With SevenNet-0 (machine-learned potential), we obtain for magnesium mercury zinc telluride (MgHg2ZnTe4) (Pmm2, orthorhombic) a min. optical phonon freq. at Γ (imag. as negative) of 24.07 cm^-1.
With WC, we obtain for Al2CS (P3m1, trigonal) a calculated minimum direct band gap of 2.310 eV.
Calculations on TaC (R3m) with DFT (PBEsol) yield a volume per atom of 13.7 Å^3/atom. When TaC (Fm-3m) is measured, the volume is 11.04 Å³/atom (diffraction).
With PET-OMat-S (machine-learned potential), we obtain for a sheet of HgGaSSe (-1% biaxial strain in its plane) a total energy per atom referenced to zero strain of 1.223 meV per atom and a mean normal membrane stress (tension positive) of -0.723 N/m.
Calculations on Sr2PdCdO4 (P4/mmm) with SevenNet-0 (machine-learned potential) (remark: without LO-TO splitting) yield a highest Γ-point phonon frequency of 668 cm^-1.
Calculations on niobium titanium rhenium sulfide (NbTi2ReS8) (P3m1, trigonal) (lattice fixed to that of NbW2ReS8) with DFT-LDA (remark: doubtful) yield a magnetic moment per atom of 0.00 Bohr magnetons per atom.
With PBE+U, we obtain for lead iron oxide (Pb4Fe6O13) (Fmm2, orthorhombic) a maximum site-projected spin moment of 4.190 μ_B.
With SevenNet-l3i5 (machine-learned potential), we obtain for Sn4KP3O12 (R3c, rhombohedral) (ε_biax = +1.2% in the (0001) plane) (remark: doubtful: this method may have relaxed the cell to another structure than the given one) a total energy per atom referenced to zero strain of 0.438 meV per atom and a mean in-plane normal stress in the tension-positive convention of 0.306 GPa.
With PET-OMat-S (machine-learned potential), we obtain for indium bismuth bromide (In2BiBr) (Imm2, orthorhombic) (ε_biax = +2.25% in the (001) plane) (remark: doubtful: it relaxed to a cell whose proportions differ from the given one's by over 8%) a total energy per atom referenced to zero strain of 5.355 meV per atom and a mean in-plane normal stress in the tension-positive convention of 1.127 GPa.
With rSCAN, we obtain for a sheet of TiSSe (remark: doubtful) a vacuum work function of 5.57 eV.
With optB88-vdW, we obtain for CaPCl (I4mm, tetragonal) a min. optical phonon freq. at Γ (imag. as negative) of -118.2 cm^-1.
With PBE+U, we obtain for copper manganese iron oxide (Cu4MnFe3O8) (R-3m, rhombohedral) a volume per atom of 11.9 Å^3/atom.
Calculations on In4O4SeTe (C2/m) (on the lattice of Bi4O4SeTe) with DFT (PBE) yield an electronic DOS in a window of about ±0.2 eV centered on the Fermi energy of 0.259 states/eV per atom.
With PBE+D3(BJ), we obtain for beta-H2CdO2 (ε_biax = -2.4% in the (0001) plane) an ε(0) of 7.9.
Calculations on hafnium niobium vanadium oxide (HfNbV2O8) (C2/m, monoclinic) (ferromagnetic) with DFT-LDA yield a maximum site-projected spin moment of 1.326 μ_B.
Calculations on PdPt3Se3Te (Pm) with DFT (PBEsol) yield a mean Se-site bond distance (CN = 4) of 2.447 Å.
Calculations on tungsten iridium oxide (WIrO6) (P4/mmm, tetragonal) with PET-OMat-S (machine-learned potential) yield a volume per atom of 14.0 Å^3/atom.
Calculations on rock-salt AlSb (Fm-3m) with PET-OMAD-S (machine-learned potential) yield a compression modulus of 59 GPa. When AlSb (zincblende, F-43m) is measured, the bulk modulus is 58.2 GPa.
With PET-OMAD-S (machine-learned potential), we obtain for CdLiPO4 (Pnma, orthorhombic) a volume per atom of 11.6 Å^3/atom. Measurements on CdLiPO4 (Pna21) find a volume of 11.54 Å³/atom (diffraction).
With DFT (PBE), we obtain for indium gallium aluminum antimonide (In2Ga3AlSb6) (Pmm2, orthorhombic) a volume per atom of 32.5 Å^3/atom.
Calculations on lead molybdenum oxide (PbMoO5) (Amm2, orthorhombic) with DFT (PBEsol) yield a calculated density of 6.033 g/cm³, a mean distance to the closest neighbouring atom of 1.925 Å, an a of 3.788 Å, a b-axis length of 3.768 Å, a lattice constant c of 14.78 Å and a mean Pb-site bond distance (CN = 5) of 2.171 Å.
With optB88-vdW, we obtain for scandium yttrium aluminum oxide (ScYAl2O6) (P4/mmm, tetragonal) a calculated E_g of 1.82 eV.
Calculations on Si2O3H2 (R-3) with rev-vdW-DF2 yield a volume per atom of 12.4 Å^3/atom. Experimentally, Si2O3H2 (R-3) has a volume of 13.20 Å³/atom (diffraction).
Calculations on AlGa4SbAs4 (R3m, rhombohedral) with SevenNet-0 (machine-learned potential) yield a Voigt–Reuss–Hill shear modulus of 22.53 GPa, a polycrystalline Young's modulus (Hill) of 59.23 GPa, an elastic stiffness constant C11 of 87.79 GPa, an elastic stiffness constant C12 of 38.02 GPa, an elastic stiffness constant C13 of 33.50 GPa and an elastic stiffness constant C33 of 93.08 GPa.
With rev-vdW-DF2, we obtain for MoReS4 (P-6m2) (on the lattice of MoReSe4) a mean distance to the closest neighbouring atom of 2.421 Å and a mean S-site bond distance (CN = 3) of 2.421 Å.
Calculations on intermetallic Co2PdNi (P2_1/m, monoclinic) with DFT (PBEsol) yield an electronic DOS in a window of about ±0.2 eV centered on the Fermi energy of 1.099 states/eV per atom, a spin polarization P close to the Fermi level of -71.70 % and a maximum site-projected spin moment of 1.798 μ_B.
Calculations on vanadium manganese boride (VMnB) (Fmmm, orthorhombic) (lattice fixed to that of NbMnB) with DFT (PBE) yield an electronic DOS in a window of about ±0.2 eV centered on the Fermi energy of 0.937 states/eV per atom, a spin polarization P close to the Fermi level of 31.08 % and a maximum site-projected spin moment of 1.229 μ_B.
With rigid-ion Morse (force field), we obtain for Mg2SiO4 (Fd-3m) (-1% biaxial strain in the (001) plane) a total energy per atom referenced to zero strain of 2.001 meV per atom and a mean in-plane normal stress in the tension-positive convention of -3.380 GPa.
With r2SCAN meta-GGA, we obtain for zinc bismuth titanium oxide (ZnBi2TiO6) (Amm2, orthorhombic) (remark: doubtful: it includes the strain energy of another functional's geometry) a ΔE (vs. P4mm phase) of 8.56 meV per atom.
Calculations on barium strontium titanium oxide (BaSrTi2O6) (P4/mmm, tetragonal) (ε_biax = +3% in the (001) plane) with DFT-LDA yield a calculated minimum direct band gap of 1.765 eV. In experiments on BaSrTi2O6 (alloy, Pm-3m), the smallest direct gap is 3.96 eV (film, optical transmittance).
Calculations on BaMn2SnO6 (P4/mmm) (at 6 GPa) with DFT (PBEsol) yield an a of 3.807 Å, a lattice constant c of 7.554 Å, a calculated density of 7.005 g/cm³, a mean distance to the closest neighbouring atom of 2.039 Å, a shortest O–neighbor distance in the first coordination shell of 1.855 Å and a maximum first-shell O–neighbour separation r_max of 1.922 Å.
Calculations on TiSiTe2 (Pmm2, orthorhombic) with DFT-LDA yield a volume per atom of 24.0 Å^3/atom.